DFT results

Ti3N4 (R-3m) by PBEsol -> bulk modulus B 235 GPa [observed: Ti3N4 (I-43d): bulk modulus = 290 GPa (X-ray P-V equation of state in a diamond anvil cell)]